Task: estimate the r²SCAN+rVV10 result for Hg2Zn3O5 (#7).
Answer: theoretical minimum vertical gap between the valence and conduction bands 1.19 eV

Task: estimate the r²SCAN+rVV10 result for MgV2Se4 (C2/m).
Answer: theoretical minimum vertical gap between the valence and conduction bands 0.60 eV

Q: What does HSE06 give for corundum-type dicobalt trioxide?
A: The theoretical minimum vertical gap between the valence and conduction bands is 3.74 eV.

Q: What does HSE06 give for ferric fluoride (#51)?
A: The theoretical minimum vertical gap between the valence and conduction bands is 4.98 eV, the ρ is 3.17 g/cm3 and the energy relative to competing phases is 8 meV/atom.
In experiments on FeF3 (hexagonal), the density is 3.52 g/cm³.

Q: What does HSE06 give for SbO2F (C2/c)?
A: The theoretical minimum vertical gap between the valence and conduction bands is 3.42 eV.

Task: estimate the r²SCAN+rVV10 result for monoclinic Ga2S3 (Cc) (no spin).
Answer: theoretical minimum vertical gap between the valence and conduction bands 2.47 eV
In the lab, Ga2S3 (Cc) shows a band gap of 3.2 eV.

Task: estimate the HSE06 result for Fe4AlGeO8 (P213).
Answer: theoretical minimum vertical gap between the valence and conduction bands 1.75 eV

Task: estimate the r²SCAN+rVV10 result for Ga5As4P (#119).
Answer: theoretical minimum vertical gap between the valence and conduction bands 1.27 eV
Experimentally, Ga5As4P (alloy, F-43m) has a band gap of 1.62 eV (300 K).

Task: estimate the r²SCAN+rVV10 result for HfO(CO3) (#14) (nonmagnetic calculation).
Answer: theoretical minimum vertical gap between the valence and conduction bands 4.70 eV

Q: What does HSE06 give for ZnSc2S4 (#123)?
A: The theoretical minimum vertical gap between the valence and conduction bands is 0.45 eV.
In experiments on ZnSc2S4 (spinel, Fd-3m), the optical gap is 2.1 eV (optical absorption).

Task: estimate the HSE06+D3 result for RhVS4 (#76).
Answer: theoretical minimum vertical gap between the valence and conduction bands 1.55 eV and ρ 4.73 g/cm3

Q: What does HSE06 give for W3O5 (#62)?
A: The theoretical minimum vertical gap between the valence and conduction bands is 0.53 eV and the ρ is 10.25 g/cm3.

Task: estimate the HSE06 result for Cu4PdO5 (#66).
Answer: theoretical minimum vertical gap between the valence and conduction bands 3.26 eV, ρ 6.57 g/cm3 and energy relative to competing phases -4 meV/atom

Q: What does HSE06 give for Mg2P2O7 (P42/ncm)?
A: The theoretical minimum vertical gap between the valence and conduction bands is 6.75 eV.

Task: estimate the r²SCAN+U result for LaMnF6 (#84).
Answer: theoretical minimum vertical gap between the valence and conduction bands 2.27 eV

Task: estimate the r2SCAN result for MnPtO4 (I41md).
Answer: theoretical minimum vertical gap between the valence and conduction bands 0.47 eV

Task: estimate the HSE06 result for antifluorite sodium monoxide.
Answer: theoretical minimum vertical gap between the valence and conduction bands 3.50 eV

Task: estimate the HSE06 result for ReSi18N30H11 (P1).
Answer: theoretical minimum vertical gap between the valence and conduction bands 3.84 eV

Task: estimate the HSE06 result for BaRuF5 (#19).
Answer: theoretical minimum vertical gap between the valence and conduction bands 2.72 eV

Q: What does r2SCAN give for YRh(BO3)2 (P-3)?
A: The theoretical minimum vertical gap between the valence and conduction bands is 2.36 eV.

Task: estimate the HSE06 result for zirconium(IV) oxide (#29).
Answer: theoretical minimum vertical gap between the valence and conduction bands 5.64 eV
Experiment gives ZrO2 (monoclinic, P21/c) a smallest direct gap of 5.3 eV (electron energy loss spectroscopy).

Task: estimate the PBE0 result for Sr2CuTaO6 (#148).
Answer: theoretical minimum vertical gap between the valence and conduction bands 3.33 eV, ρ 7.08 g/cm3 and energy relative to competing phases 46 meV/atom

Q: What does HSE06 give for YSc3O6 (#11)?
A: The theoretical minimum vertical gap between the valence and conduction bands is 4.27 eV.

Task: estimate the r²SCAN+rVV10 result for MgBeSe2 (#122).
Answer: theoretical minimum vertical gap between the valence and conduction bands 3.17 eV